Simulation summary

Formula & Symmetry & System & Theory & Remark & Result & measured \\
\hline
orthorhombic CuPt$_{3}$O$_{4}$ & Cmmm, No. 65 & - & r2SCAN+U, with independent particles & - & film extinction coefficient at 365 nm 1.25; film refractive index at 365 nm 2.81 & - \\
MgHgSn2P4 & I-4 & (114) surface & r2SCAN+rVV10 & - & surface energy 0.9 J m⁻² & - \\
RbLi3Lu2O5 & #63 & - & DFT-HSE06 & - & theoretical band-gap energy 5.6 eV & - \\
orthorhombic (NO)(BF$_{4}$) & P2$_{1}$2$_{1}$2$_{1}$, No. 19 & - & r2SCAN+rVV10 & - & compression modulus 18 GPa & - \\
BeBON & P-6m2 & - & r2SCAN+rVV10 & - & calculated density 2.37 g/cm^3; signed distance to the hull of all other phases (positive above) 125 meV/atom; cohesive energy (E$_{coh}$) 6.53 eV atom⁻¹ & - \\
trigonal Zr$_{3}$TiTa$_{16}$N$_{24}$(11$\bar{2}$0) slab & P312, No. 149 & - & DFT-r2SCAN & - & surface energy 2.4 J m⁻² & - \\
monoclinic FeSbO$_{3}$ & Cm, No. 8 & - & r2SCAN+U & - & maximum local moment m$_{max}$ 3.80 μB; spontaneous magnetization 0.00 T; E(lowest non-FM order) − E(FM) -144 meV per magnetic atom & - \\
DyNiSn & Pnma & - & DFT-r2SCAN & - & mean atomic volume 20 Å^3/atom & volume 20.26 Å³/atom (diffraction) \\
rhombohedral CdZnTeSe & R3m, No. 160 & - & DFT-HSE06 & - & theoretical band-gap energy 1.6 eV & - \\
tetragonal SiS$_{2}$ & P4$_{2}$/nmc, No. 137 & - & r2SCAN+rVV10 & - & modulus of rigidity 23 GPa; Young's modulus of elasticity 56 GPa & - \\
monoclinic Be$_{3}$V$_{2}$O$_{8}$ & C2, No. 5 & - & DFT-r2SCAN & - & formation energy per atom -2.6 eV atom⁻¹ & - \\
orthorhombic LaTa$_{2}$O$_{6}$ & Pnma, No. 62 & - & DFT-r2SCAN & - & calculated density 8.37 g/cm^3; signed distance to the hull of all other phases (positive above) 37 meV/atom; cohesive energy (E$_{coh}$) 7.36 eV atom⁻¹; total DOS at the Fermi energy 0.28 per eV per atom & - \\
rhombohedral GdYCu$_{2}$O$_{4}$ & R$\bar{3}$m, No. 166 & - & DFT-r2SCAN & - & calculated density 5.80 g/cm^3; signed distance to the hull of all other phases (positive above) 24 meV/atom; cohesive energy (E$_{coh}$) 5.95 eV atom⁻¹ & - \\
cubic BN & F$\bar{4}$3m, No. 216 & - & r2SCANh & - & formation energy per atom -1.3 eV atom⁻¹ & formation enthalpy -266.1 kJ/mol (cubic (c-BN), 298 K) \\
NiCu4Zn4 & I4/mmm & spin-orbit: if heavy & DFT-r2SCAN & - & ρ(300 K) for 8 nm × 8 nm wire (r2SCAN, SOC-corrected where applicable) 13.2 μΩ·cm & - \\
hexagonal WMoTe$_{2}$Se$_{2}$ & P$\bar{6}$m2, No. 187 & carriers: holes & a thermal average over PBEsol's bands (fitted to HSE06's, with spin-orbit coupling) & - & hole transport effective mass m*$_{σ}$ from HSE06 bands 1.141 m₀ & - \\
HgIn2Se2 & P-6m2 & - & DFT-HSE06 & - & theoretical band-gap energy 1.4 eV & - \\
tetragonal Cs$_{2}$Ag$_{2}$ZrTe$_{4}$ & P4$_{2}$/mcm, No. 132 & temperature: 300 & Boltzmann equation in PET-MAD, on a structure that the potential relaxed and DFT didn't & - & κ$_{C}$/(κ$_{P}$ + κ$_{C}$) at 300 K (phonon BTE, ML potential) 10.53 %; relative contribution of four-phonon processes to the scattering of heat-carrying modes at 300 K, from the Boltzmann transport equation with a machine-learned potential 17.2 %; phonon MFP at 50% of cumulative κ$_{L}$ at 300 K from the Boltzmann transport equation with an MLIP 15.6 nm; lattice thermal conductivity κ$_{a}$ at 300 K (Boltzmann transport, ML potential) 0.69 W/m-K; lattice thermal conductivity κ$_{b}$ at 300 K from BTE calculations with an ML potential 0.69 W/m-K; lattice thermal conductivity along the c axis at 300 K (BTE, MLIP) 0.45 W/m-K & - \\
orthorhombic CuHgTeI & Pmma, No. 51 & - & r2SCAN with independent particles and HSE06's gap, where absorption reaches 1 per μm & - & photon energy at α = 1 × 10⁴ cm⁻¹ 2.15 eV & - \\
monoclinic AuS & P2$_{1}$/c, No. 14 & temperature: 600, bands: hse06, carriers: holes, doping: 19 & perturbation theory (r2SCAN) & - & ε$_{∞}$ (AMSET input) 11.9 & - \\
Ga4OSe4 & Cm & - & DFT-r2SCAN & - & mean atomic volume 24 Å^3/atom & - \\
orthorhombic In$_{4}$S$_{3}$ & Pnnm, No. 58 & - & DFT-HSE06 & - & theoretical band-gap energy 1.3 eV & - \\
LaYZnGaGeAsO2 & R3m & - & HSE06 with spin-orbit coupling where it matters, at 300 K & - & n-type DOS effective mass m$_{d}$* at the HSE06 level 1.36 m₀ & - \\
Y6Bi2O7 & P-4m2 & - & r2SCAN+rVV10 & with spin-orbit coupling & signed distance to the hull of all other phases (positive above) 82 meV/atom & - \\
rhombohedral NiTi(BO$_{3}$)$_{2}$ & R$\bar{3}$, No. 148 & temperature: 300 & Boltzmann equation in r2SCAN+U & - & average phonon linewidth-to-frequency ratio at 300 K from the Boltzmann transport equation with r2SCAN+U 1.02 %; κ$_{C}$/(κ$_{P}$ + κ$_{C}$) at T = 300 K (r2SCAN+U phonon BTE) 2.39 % & - \\
rhombohedral Li$_{2}$HfMoO$_{6}$ & R3, No. 146 & - & r2SCANh & - & theoretical band-gap energy 3.8 eV & - \\
trigonal Cs$_{7}$Ag$_{4}$(2$\bar{1}$$\bar{1}$4) slab & P3, No. 143 & - & DFT-r2SCAN & perhaps lowered by a distortion & surface energy 0.1 J m⁻² & - \\
orthorhombic Na$_{4}$Ag$_{3}$Al$_{10}$Si$_{4}$ & Cmmm, No. 65 & - & DFT-r2SCAN & - & formation energy per atom 0.0 eV atom⁻¹ & - \\
orthorhombic SiS & Cmc2$_{1}$, No. 36 & - & r2SCAN+D4 & - & mean atomic volume 22 Å^3/atom & - \\
BeCN2 & Pna21 & - & DFT-r2SCAN & - & mean atomic volume 6 Å^3/atom & - \\
hexagonal Y$_{2}$InThN$_{2}$ & P6$_{3}$/mmc, No. 194 & spin-orbit: if heavy & Eliashberg theory (on r2SCAN's linear response, with PBEsol's spin-orbit correction) & - & r2SCAN superconducting transition temperature from isotropic Eliashberg theory including any spin-orbit correction 0.0 K; anisotropic Eliashberg T$_{c}$ (r2SCAN, with any spin-orbit correction) 0.2 K; r2SCAN e-ph coupling parameter λ (incl. SOC correction, if any) 0.36; logarithmic average phonon frequency ω$_{log}$ in r2SCAN, including any spin-orbit correction 14.6 meV; Sommerfeld coefficient γ (r2SCAN, SOC-corrected where applicable) 4.97 mJ/(mol K²); λ⟨ω²⟩ (r2SCAN, with any SOC correction) 212 meV² & - \\
orthorhombic Rb$_{2}$Hg$_{2}$ZnSnSb$_{4}$ & P2$_{1}$2$_{1}$2, No. 18 & - & DFT-HSE06 & - & formation energy per atom -0.2 eV atom⁻¹ & - \\